First-principles data

According to TM, C2H4O2SSe [Pc] (at 4.5 GPa) has a me* of 0.85 m_e.

At the rev-vdW-DF2 level, PSF3 [Pmn21, #31] (P = 6 GPa) shows a me* of 0.64 m_e.

According to PBEsol, CuAu-ordered In0.5Ga0.5P ((001) in-plane biaxial strain of -2.4%) has a me* of 0.09 m_e. Measurements on In0.5Ga0.5P (alloy, F-43m) find an electron mass of 0.092 m_e (film, optically detected cyclotron resonance).

At the r2SCAN level, LuAlB2O6 [R-3, #148] shows a me* of 1.35 m_e.

According to HLE16, Mg3Cd3Se5Te [P3m1, #156] has a me* of 0.24 m_e.

According to r2SCAN+rVV10, ordered In0.2Ga0.8P0.4As0.6 [Imm2, #44] has a me* of 0.07 m_e.

At the LDA level, C8H6CrS4 [P-1, #2] (remark: doubtful) shows a me* of 1.75 m_e.

At the HSE06 level, C5H12Cl2N2Pd [P212121, #19] (P = 4.5 GPa) shows a me* of 4.75 m_e.

According to r2SCAN, CaSnC2O6 [R-3, #148] has a me* of 1.16 m_e.

At the HLE16 level, SnPtS3Se [Pm] shows a me* of 0.72 m_e.

At the MGGAC level, Ba2AlNbO6 [Fm-3m, #225] (remark: doubtful) shows a me* of 1.08 m_e.

At the r2SCAN+D3(BJ) level, C6H6N2O2 [Pna21, #33] (P = 4 GPa) shows a me* of 2.12 m_e.